{"formula": "monoclinic intermetallic MgHfZnCd", "sg": "Cm", "xc": "r2SCAN", "crystallographic density Dx [g/cm^3]": 8.306, "mean nearest-neighbour distance [Å]": 2.854, "length of lattice vector a [Å]": 13.07, "b-axis length [Å]": 7.100, "c lattice constant [Å]": 9.182, "β (conventional cell) [degrees]": 134.4}
{"formula": "MgNi2O4", "sg": "I41/a", "case": "spins alternating (110) planes", "xc": "PBEsol", "crystallographic density Dx [g/cm^3]": 4.958, "mean nearest-neighbour distance [Å]": 1.883}
{"formula": "hexagonal strontium gold copper phosphide (Sr₂AuCuP₂)", "sg": "P6̄m2", "xc": "r2SCAN", "crystallographic density Dx [g/cm^3]": 6.252, "mean nearest-neighbour distance [Å]": 2.703, "length of lattice vector a [Å]": 4.235, "c lattice constant [Å]": 8.511, "average of the 3 shortest interatomic distances from the Au site [Å]": 2.445}
{"formula": "trigonal Ba₃P₂O₂Te₆", "sg": "P3̄m1", "xc": "r2SCAN", "crystallographic density Dx [g/cm^3]": 4.644, "mean nearest-neighbour distance [Å]": 2.262, "length of lattice vector a [Å]": 7.974, "c lattice constant [Å]": 8.256, "average first-shell bond length around the Te site [Å]": 2.460}
{"formula": "trigonal intermetallic In₂AgAu₃Sn₃", "sg": "P3m1", "xc": "r2SCAN", "crystallographic density Dx [g/cm^3]": 10.04, "mean nearest-neighbour distance [Å]": 2.806, "length of lattice vector a [Å]": 4.667, "c lattice constant [Å]": 11.26, "average of the 10 shortest interatomic distances from the Ag site [Å]": 3.066}
{"formula": "ZnWO4", "sg": "P2/c", "xc": "r2SCAN", "crystallographic density Dx [g/cm^3]": 7.859, "mean nearest-neighbour distance [Å]": 1.878, "length of lattice vector a [Å]": 4.680, "b-axis length [Å]": 5.731, "c lattice constant [Å]": 4.935, "β (conventional cell) [degrees]": 90.58, "expt.": "density = 7.87 g/cm³, a = 4.693, b = 5.721, c = 4.928 Å (diffraction, on the paper's own axes)"}
{"formula": "CdZnTe2", "sg": "Pna21", "xc": "HSE06", "crystallographic density Dx [g/cm^3]": 5.620, "mean nearest-neighbour distance [Å]": 2.704, "length of lattice vector a [Å]": 7.747, "b-axis length [Å]": 8.976, "c lattice constant [Å]": 7.360, "average of the 4 shortest interatomic distances from the Te site [Å]": 2.752}
{"formula": "monoclinic strontium aluminum gallium selenide (Sr₂Al₃GaSe₈)", "sg": "Pm", "xc": "HSE06", "crystallographic density Dx [g/cm^3]": 4.168, "mean nearest-neighbour distance [Å]": 2.517, "length of lattice vector a [Å]": 6.239, "b-axis length [Å]": 11.08, "c lattice constant [Å]": 6.338, "β (conventional cell) [degrees]": 119.4}
{"formula": "MnRuBr6", "sg": "C2/m", "xc": "r²SCAN+rVV10", "crystallographic density Dx [g/cm^3]": 4.854, "mean nearest-neighbour distance [Å]": 2.499, "length of lattice vector a [Å]": 6.433, "b-axis length [Å]": 11.22, "c lattice constant [Å]": 6.409, "β (conventional cell) [degrees]": 110.0}
{"formula": "cubic intermetallic RuAl₂", "sg": "Fm3̄m", "xc": "r2SCAN", "crystallographic density Dx [g/cm^3]": 5.223, "mean nearest-neighbour distance [Å]": 2.520, "length of lattice vector a [Å]": 5.820, "average of the 8 shortest interatomic distances from the Ru site [Å]": 2.520, "expt.": "RuAl2 (Fddd): density = 6.206 g/cm³ (X-ray)"}
{"formula": "YbPdAs", "sg": "P-62m", "case": "at 6 GPa", "xc": "r2SCAN", "remark": "doubtful: the pseudopotential, basis or grid may have caused an error", "crystallographic density Dx [g/cm^3]": 10.99, "maximum first-shell bond length around palladium [Å]": 3.215, "volume change [%]": -5.275}
{"formula": "rhombohedral SnS₂ (tin disulfide)", "sg": "R3̄m", "xc": "r²SCAN+rVV10", "crystallographic density Dx [g/cm^3]": 4.375, "mean nearest-neighbour distance [Å]": 2.572, "length of lattice vector a [Å]": 3.662, "c lattice constant [Å]": 35.85, "average of the 6 shortest interatomic distances from the Sn site [Å]": 2.572, "expt.": "SnS2 (α): density = 4.5 g/cm³"}
{"formula": "orthorhombic Co₂B (dicobalt boride)", "sg": "Fddd", "xc": "r2SCAN", "crystallographic density Dx [g/cm^3]": 8.284, "mean nearest-neighbour distance [Å]": 2.103, "length of lattice vector a [Å]": 4.073, "b-axis length [Å]": 7.212, "c lattice constant [Å]": 14.05, "shortest distance between cobalt and a neighbouring atom [Å]": 2.117, "expt.": "Co2B (I4/mcm): density = 8100 kg/m³"}
{"formula": "AlB2N2Sb", "sg": "Imm2", "xc": "PBEsol", "crystallographic density Dx [g/cm^3]": 3.571, "mean nearest-neighbour distance [Å]": 1.876, "length of lattice vector a [Å]": 2.630, "b-axis length [Å]": 15.52, "c lattice constant [Å]": 4.519, "average of the 8 shortest interatomic distances from the Sb site [Å]": 2.953}
{"formula": "In2B4AsPSb4", "sg": "Cm", "xc": "r2SCAN", "crystallographic density Dx [g/cm^3]": 5.725, "mean nearest-neighbour distance [Å]": 2.236, "length of lattice vector a [Å]": 24.86, "b-axis length [Å]": 3.405, "c lattice constant [Å]": 5.951, "β (conventional cell) [degrees]": 94.69}
{"formula": "monoclinic intermetallic Y₅Ga₄", "sg": "C2/m", "xc": "r2SCAN", "crystallographic density Dx [g/cm^3]": 5.386, "mean nearest-neighbour distance [Å]": 2.833, "length of lattice vector a [Å]": 10.90, "b-axis length [Å]": 4.419, "c lattice constant [Å]": 10.02, "β (conventional cell) [degrees]": 112.4}